DFT results

NiNb2O6 [Pbcn] was studied in DFT (r2SCAN), where its V/N equals 11.1 Å³/atom. Experiment gives it a volume of 11.16 Å³/atom (diffraction).
Within DFT (r2SCAN), NaSc(SeO3)2 [Pnma] is found to have a V/N of 14.3 Å³/atom. In experiments on it, the volume is 14.24 Å³/atom (298 K, diffraction).
perovskite YTiO3 was studied in vdW-DF-cx, where its V/N equals 11.3 Å³/atom. When YTiO3 (Pnma) is measured, the volume is 11.47 Å³/atom (127 K, diffraction).
Within vdW-DF2, galena (PbS) is found to have a V/N of 29.5 Å³/atom. In the lab, it shows a volume of 25.98 Å³/atom (200 K, diffraction).